Calculated properties

At the r²SCAN level, tetragonal CoSi<sub>2</sub> in I4<sub>1</sub>/acd, no. 142 shows a density of 5.21 g/cm³, an energy above competing phases of 61 meV/atom, a cohesive energy of 5.03 eV/atom and a states at Fermi level of 0.24 per eV per atom. Experiment gives CoSi2 (Fm-3m) a cohesive energy of 341.1 kcal/mol, or 4.931 eV per atom (latent heat of sublimation). Experiment gives CoSi2 (cubic, Fm-3m) a density of 4.954 g/cm³.
According to HSE06+D3, orthorhombic ordered HfSnSe<sub>2.5</sub>S<sub>0.5</sub> in Pmn2<sub>1</sub>, no. 31 has an energy of formation of -1.2 eV/atom.
According to r2SCAN+D4, triclinic As<sub>2</sub>Te<sub>10</sub>Cl<sub>4</sub> in P1, no. 1 has a net moment of 0.0 μB/atom.
At the r²SCAN level, VMoO5 in Cc shows an energy of formation of -2.3 eV/atom.
According to r2SCAN+rVV10, cubic Rb<sub>2</sub>LiScF<sub>6</sub> in Fm-3m, no. 225 has a density of 3.99 g/cm³, an energy above competing phases of -15 meV/atom and a cohesive energy of 4.93 eV/atom.
At the r²SCAN level, orthorhombic KNaFeO(PO<sub>4</sub>) in Pbcm, no. 57 shows a density of 2.66 g/cm³, an energy above competing phases of 16 meV/atom and a cohesive energy of 4.90 eV/atom.
According to GGA-PBEsol, Fe3Co2Ni9P7 in P-6 has a largest atomic moment of 1.15 μB, a magnetisation of 0.13 T and a size of the spin polarisation at Fermi level of 27 %.
At the r²SCAN level, rhombohedral In<sub>2</sub>GeP<sub>2</sub> in R3m, no. 160 shows a net moment of 0.0 μB/atom.
At the r2SCAN+U level, monoclinic RbFeF<sub>4</sub> in C2/c, no. 15 shows a largest altermagnetic splitting of 0.03 eV, a mean altermagnetic splitting of 0.008 eV and a lead of the best altermagnetic order over the best other of 0.8 meV per magnetic atom.
At the r²SCAN level, tetragonal LiScS<sub>2</sub> in I4<sub>1</sub>/amd, no. 141 shows an energy of formation of -2.0 eV/atom.
According to the Hubbard-I limit (on PBEsol, with multiplets scaled to measurement), cubic CaSm<sub>3</sub>Be in Pm-3m, no. 221 has a height of the empty 4f level above the Fermi level of 0.60 eV and a valence of the lanthanide in the Hubbard-I limit of 3.
At the r²SCAN level, Na2MgFeF6 in C2/m (remark: the magnetic order is undecided) shows a net moment of 0.4 μB/atom.
At the r2SCAN+rVV10 level, triclinic Sc<sub>2</sub>Sn<sub>3</sub>I<sub>8</sub>Br<sub>4</sub> in P-1, no. 2 shows a net moment of 0.0 μB/atom.
According to GGA-PBE, monoclinic NiV<sub>2</sub>Se<sub>4</sub> in C2/m, no. 12 has an energy of formation of -0.6 eV/atom.
At the HSE level, KSc2InSe4 in P63/mmc shows a computed least direct gap of 2.32 eV.
At the HSE level, trigonal RbBaAlF<sub>6</sub> in P3m1, no. 156 shows a net moment of 0.0 μB/atom.
At the GGA-PBE level, Mn(N3)2 in P-3m1 shows a largest atomic moment of 4.08 μB, a magnetisation of 0.00 T and a lead of parallel spins over the best other order of -16 meV per magnetic atom.
At the GGA-PBE level, tetragonal Cs<sub>2</sub>CaCl<sub>4</sub> in I4/mmm, no. 139 shows a net moment of 0.0 μB/atom.
According to r²SCAN, monoclinic Li<sub>2</sub>AlRhO<sub>4</sub> in C2/m, no. 12 has a volume of 9 Å³/atom.
According to r²SCAN, triclinic Fe<sub>2</sub>OCl<sub>4</sub> in P-1, no. 2 has a net moment of 0.0 μB/atom.
According to r²SCAN, monoclinic Lu<sub>2</sub>MgTiO<sub>6</sub> in P2<sub>1</sub>/c, no. 14 (gap: HSE06, wavelength: 589, thickness: 500) has a computed Kane energy of the transition across the least direct gap of 0.15 eV.
According to GGA-PBE, cubic Cs<sub>2</sub>Al<sub>2</sub>S<sub>3</sub>I<sub>2</sub> in P-43m, no. 215 has a volume of 45 Å³/atom.
According to r2SCAN+U+rVV10, tetragonal CrAsO<sub>4</sub> in I4<sub>1</sub>md, no. 109 has a net moment of 0.0 μB/atom.
According to GGA-PBEsol, KMnF4 in P-1 has a volume of 15 Å³/atom. Experimentally, KMnF4 (P21/c) has a volume of 14.15 Å³/atom (293 K, diffraction).
At the r²SCAN level, orthorhombic PbHfO<sub>4</sub> in P2<sub>1</sub>2<sub>1</sub>2, no. 18 shows an energy of formation of -2.4 eV/atom.
According to r²SCAN, tetragonal MoFe<sub>3</sub>GaAl in P4/nmm, no. 129 has an energy of formation of -0.1 eV/atom.
According to GGA-PBE, cubic V<sub>6</sub>BeP in Pm-3, no. 200 has a density of 5.80 g/cm³, an energy above competing phases of 74 meV/atom, a cohesive energy of 5.25 eV/atom and a states at Fermi level of 1.84 per eV per atom.
At the r2SCAN+rVV10 level, CaBi2HgO4 in P4/mmm shows a shear modulus of 26 GPa and a Young's modulus of 66 GPa.
According to r²SCAN, cubic Rb2AgGaF6 in Fm-3m, cubic has a density of 4.82 g/cm³, an energy above competing phases of -26 meV/atom and a cohesive energy of 3.94 eV/atom.
According to r²SCAN, orthorhombic LiY<sub>2</sub>B<sub>6</sub> in Pmma, no. 51 has a net moment of 0.0 μB/atom.
At the r²SCAN level, monoclinic KCl<sub>3</sub> in P2/m, no. 10 shows a density of 1.85 g/cm³, an energy above competing phases of 26 meV/atom and a cohesive energy of 2.36 eV/atom.
At the GGA-PBE level, cubic LiNi<sub>2</sub>Ga in Fm-3m, no. 225 shows a density of 6.96 g/cm³, an energy above competing phases of -43 meV/atom, a cohesive energy of 3.77 eV/atom and a states at Fermi level of 0.70 per eV per atom.